- BaSrTi2O6 (space group Fm-3m): DFT-PBE atomic volume 12.7 Å³ per atom
- ordered W$_{0.25}$Mo$_{0.75}$S$_{1.5}$Se$_{0.5}$ (space group Pmm2, orthorhombic), Br$_\text{Se}$ center, 1 in 4: DFT (LDA) (remark: doubtful: it includes the strain energy of another functional's geometry) substitution energy 0.81 eV
- galena (lead(II) sulfide) (space group Fm-3m, cubic), Cl$_\text{S}$ center, 1 in 16: DFT-PBEsol computed E$_{LUMO}$ − E$_{HOMO}$ 0.000 eV
- L10 NiFe (space group P4/mmm), (110) surface, 7.0 Å film: DFT-PBEsol near-Fermi-level density of states (DOS, window half-width ≈ 0.2 eV) 1.063 states/eV per atom, degree of spin polarisation around E$_{F}$ -63.14 %, largest atomic spin magnetic moment 2.876 μ_B
- Ti3Nb (space group I4/mmm), (100) surface, 7.8 Å film: DFT-PBEsol computed E$_{gap}$ 0.00 eV; vs lab value: bulk Ti3Nb (phase not stated): band gap = 0 eV (a metal, no gap)
- γ-TaNO, (001) surface plane, 12.8 Å film: DFT-PBEsol computed E$_{gap}$ 1.63 eV; vs lab value: bulk TaNO (C2/m): optical gap = 2.15 eV (roughly, at an unstated temperature)
- CdI2-type ferrous bromide, 2D slab, 5 layers: DFT (LDA) work function φ 5.07 eV
- sodium selenite (Na$_{2}$SeO$_{3}$) (space group P321, trigonal), V$_\text{Se}^{0}$ center, 36-atom cell: DFT-PBEsol computed largest energy gap near the Fermi level 1.874 eV, computed E$_{LUMO}$ − E$_{HOMO}$ 0.000 eV
- MgAg (space group Pm-3m), (110) surface, 9.1 Å film: DFT (LDA) (remark: doubtful) near-Fermi-level density of states (DOS, window half-width ≈ 0.2 eV) 0.398 states/eV per atom
- nickel monoaluminide (NiAl), (110)-oriented film, about 12 Å thick, with Si for the outermost Al: DFT-PBE near-Fermi-level density of states (DOS, window half-width ≈ 0.2 eV) 0.410 states/eV per atom
- YScN2 (space group P4/mmm), C substituting for N (next to 4 Sc and 2 Y), 1 in 16: DFT-PBEsol lattice constant a 3.326 Å, c-axis lattice parameter 4.672 Å, average nearest-neighbor distance at the 6-coordinate dopant site 2.364 Å, volume change per atom 0.652 %
- ordered Sn$_{0.5}$Si$_{2}$Ge$_{1.5}$C (space group Cm, monoclinic), V$_\text{C}^{0}$ center (next to 2 Si), 30-atom cell, from the pure elements: PET-MAD-S 1.6 (machine-learned potential) E$_{f}$ 0.89 eV
- TlVO3 (space group Pbcm): DFT (r2SCAN) atomic volume 16.7 Å³ per atom
- TiGeSi (space group C2/c, monoclinic), (001) surface plane, 10.8 Å film: DFT-PBEsol work function φ 3.99 eV
- CrNbC$_{2}$, (11-20)-oriented film, about 7 Å thick (on the ordered crystal's own axes): revPBE (remark: doubtful) work function φ 3.69 eV
- niobium phosphide (NbP) (space group I4$_{1}$md, tetragonal), (110) surface plane, 7.0 Å film: PW91 work function φ 3.94 eV